Within DFT (PBEsol), the Au-Ag-Sn compound Au4Ag5Sn3 (P3m1, No. 156) (-1.2% equibiaxial strain in (0001)) is found to have a density of states within about 0.4 eV of the Fermi energy of 0.239 states/eV per atom and a ⟨σ∥⟩ (tension positive) of -2.079 GPa.
Within WC, As1 Fe1 S1 Y1 (P4/nmm, No. 129) (spin-paired calculation) is found to have a density of states within about 0.4 eV of the Fermi energy of 0.583 states/eV per atom.
HfZrTi2Nb2N6 (P3m1) (-1.2% biaxial strain in the (0001) plane) was studied in DFT (PBEsol), where its density of states within about 0.4 eV of the Fermi energy equals 0.377 states/eV per atom and its ⟨σ∥⟩ (tension positive) equals -6.191 GPa.
Within DFT (PBE), Mo10Ge3Si3 (Fmm2) is found to have a density of states within about 0.4 eV of the Fermi energy of 0.700 states/eV per atom.
Within r²SCAN+D3(BJ), Mo1 Nb1 S5 Te3 W2 (Pm, No. 6) is found to have a density of states within about 0.4 eV of the Fermi energy of 0.315 states/eV per atom.
the tantalum tungsten nitride TaW5N6 (Pm, No. 6) ((001) biaxial strain, ε∥ = +1.6%, ε⊥ = 0) was studied in DFT (r2SCAN), where its density of states within about 0.4 eV of the Fermi energy equals 0.450 states/eV per atom, its total energy per atom referenced to zero strain equals 13.02 meV/atom and its ⟨σ∥⟩ (tension positive) equals 12.42 GPa.
Within DFT-LDA, Mo1 S2 Se2 Ti1 (P3m1, No. 156) (under uniaxial strain of +0.5% in the [11-20] direction) (remark: doubtful: the average over energy may be far from the value at the Fermi level itself, and can even change the other way) is found to have a density of states within about 0.4 eV of the Fermi energy of 0.299 states/eV per atom.
the tungsten molybdenum vanadium sulfide WMo2VS8 (Imm2, No. 44) (-2.4% equibiaxial strain in (010)) was studied in rev-vdW-DF2, where its density of states within about 0.4 eV of the Fermi energy equals 0.289 states/eV per atom, its total energy per atom referenced to zero strain equals 18.02 meV/atom and its ⟨σ∥⟩ (tension positive) equals -6.994 GPa.
the Cr-Ru-Cu-Ga compound CrRuCuGa (P4mm, No. 99) (under 12 GPa) was studied in DFT (PBEsol), where its density of states within about 0.4 eV of the Fermi energy equals 0.702 states/eV per atom and its maximum local spin moment equals 3.046 Bohr magnetons.
Within DFT (PBEsol), MoRuN2 (Cmc21) (+2% biaxial strain in the (001) plane, other dimensions held) is found to have a density of states within about 0.4 eV of the Fermi energy of 0.644 states/eV per atom.
Within DFT-LDA, C1 Ge5 Si6 (P3m1, No. 156) (+3% equibiaxial strain in (0001)) is found to have a density of states within about 0.4 eV of the Fermi energy of 0.078 states/eV per atom.
Ge1 Ir4 Pd4 Si7 (Pm, No. 6) (+1.5% shear deformation between [010] and [001]) was studied in DFT (PBE), where its density of states within about 0.4 eV of the Fermi energy equals 0.259 states/eV per atom, its total energy per atom referenced to zero strain equals 0.835 meV/atom and its tangential stress equals 1.187 GPa.
Within DFT-LDA, Sb (Pm-3m) (started as Pm-3m) is found to have a density of states within about 0.4 eV of the Fermi energy of 0.491 states/eV per atom.
Within DFT-LDA, the niobium ruthenium aluminum carbide Nb4RuAlC2 (P-3m1, No. 164) (+2.25% shear deformation between [0001] and [11-20]) is found to have a density of states within about 0.4 eV of the Fermi energy of 0.483 states/eV per atom, a total energy per atom referenced to zero strain of 2.068 meV/atom and a tangential stress of 2.185 GPa.
Within DFT (r2SCAN), C1 Ge8 Si7 (Cm, No. 8) (-2.4% [001] uniaxial strain, lateral dimensions fixed) is found to have a density of states within about 0.4 eV of the Fermi energy of 0.067 states/eV per atom.
Within TPSS, Ge1 Hf1 Si7 Ti7 (Pm, No. 6) (+4.5% equibiaxial strain in (001)) is found to have a density of states within about 0.4 eV of the Fermi energy of 0.462 states/eV per atom.
Within SCAN, the vanadium titanium silicide VTi3Si8 (Pmm2, No. 25) is found to have a density of states within about 0.4 eV of the Fermi energy of 0.329 states/eV per atom.
As measured, unstrained NiCr2O4 (Fddd) has an ordered moment of 1.83 μB (for Ni, 2 K, neutron powder diffraction). nichromite (nickel(II) chromite) ((001) biaxial strain, ε∥ = +4.5%, ε⊥ = 0) was studied in DFT (PBEsol), where its density of states within about 0.4 eV of the Fermi energy equals 0.539 states/eV per atom, its spin polarisation of the electronic states near the Fermi level equals 99.73 %, its maximum local spin moment equals 2.708 Bohr magnetons, its total energy per atom referenced to zero strain equals 47.17 meV/atom and its ⟨σ∥⟩ (tension positive) equals 15.88 GPa.
the Ag-Pd-Au-Sn compound AgPd6AuSn4 (C2/m, No. 12) ((001) biaxial strain, ε∥ = +2%, ε⊥ = 0) was studied in DFT (PBE), where its density of states within about 0.4 eV of the Fermi energy equals 0.354 states/eV per atom.
the Fe-Co-Ni compound Fe2CoNi (P4mm, No. 99) (under uniaxial strain of +0.75% in the [100] direction) was studied in DFT (PBEsol), where its density of states within about 0.4 eV of the Fermi energy equals 1.080 states/eV per atom, its spin polarisation of the electronic states near the Fermi level equals -30.13 %, its maximum local spin moment equals 2.595 Bohr magnetons and its σ (uniaxial, tension positive) equals 0.938 GPa.
lanthanum disilicide (P4132, No. 213) (keeping the SrSi2 lattice) was studied in revTPSS, where its density of states within about 0.4 eV of the Fermi energy equals 0.711 states/eV per atom.
the Hf-Mn compound HfMn (P-6m2, No. 187) was studied in DFT (PBE), where its density of states within about 0.4 eV of the Fermi energy equals 1.056 states/eV per atom and its maximum local spin moment equals 2.973 Bohr magnetons.
Within DFT-LDA, Fe1 H1 Se2 (P-1, No. 2) (under 6 GPa) is found to have a density of states within about 0.4 eV of the Fermi energy of 0.462 states/eV per atom.
the magnesium copper oxide MgCuO2 (P3m1, No. 156) (ordered, space group P3m1, 25% unlike pairs) was studied in DFT (r2SCAN), where its density of states within about 0.4 eV of the Fermi energy equals 0.419 states/eV per atom, its spin polarisation of the electronic states near the Fermi level equals -70.12 % and its maximum local spin moment equals 0.601 Bohr magnetons.
Within revTPSS, the zirconium molybdenum silicide ZrMoSi4 (P2, No. 3) (+1.6% [001] uniaxial strain, lateral dimensions fixed) is found to have a density of states within about 0.4 eV of the Fermi energy of 0.315 states/eV per atom.
the titanium tantalum oxide TiTaO4 (Cmc21, No. 36) (under 5 GPa) was studied in DFT (PBEsol), where its density of states within about 0.4 eV of the Fermi energy equals 0.395 states/eV per atom, its spin polarisation of the electronic states near the Fermi level equals 60.10 % and its maximum local spin moment equals 0.809 Bohr magnetons.
Within rSCAN, the ruthenium cobalt silicide RuCo3Si8 (C2/m, No. 12) is found to have a density of states within about 0.4 eV of the Fermi energy of 0.383 states/eV per atom.
In (R-3m) was studied in PBE+D3(BJ), where its density of states within about 0.4 eV of the Fermi energy equals 0.420 states/eV per atom.
Mo2WSe9 (P-3m1) was studied in revPBE, where its density of states within about 0.4 eV of the Fermi energy equals 0.789 states/eV per atom.
Within DFT (r2SCAN), Hf6VSiC4 (P-6m2) (on the lattice of Ti6VSiC4) (remark: doubtful) is found to have a density of states within about 0.4 eV of the Fermi energy of 0.445 states/eV per atom and a maximum local spin moment of 0.002 Bohr magnetons.
VCoSi (Pnma) (+3% biaxial strain in the (001) plane) was studied in DFT-LDA (remark: doubtful: the average over energy may be far from the value at the Fermi level itself, and can even change the other way), where its density of states within about 0.4 eV of the Fermi energy equals 0.811 states/eV per atom.
When NiO (Fm-3m) is measured, the ordered moment is 1.81 μB (single crystal, for Ni, spin moment gS, neutron diffraction). Within DFT (PBEsol), NiO (Cmc21) is found to have a density of states within about 0.4 eV of the Fermi energy of 1.087 states/eV per atom and a maximum local spin moment of 0.760 Bohr magnetons.